Simulation summary

According to rigid-ion Morse (force field), SnSi2O6 (C2) has an average volume per atom of 15 Å³ per atom.
At the PBE level, monoclinic Ge₂Si₄Ta₃ (C2) (+1% uniaxial strain along [100]) shows an average volume per atom of 15 Å³ per atom.
At the SevenNet-l3i5+D3(BJ) (machine-learned potential) level, hexagonal AlB₃N₄ (P-6m2) shows an average volume per atom of 12 Å³ per atom.
According to MACE-MPA-0 (machine-learned potential), rhombohedral CuO₂Sc has an average volume per atom of 13 Å³ per atom. In the lab, CuO2Sc (R-3m) shows a volume of 12.75 Å³/atom (diffraction).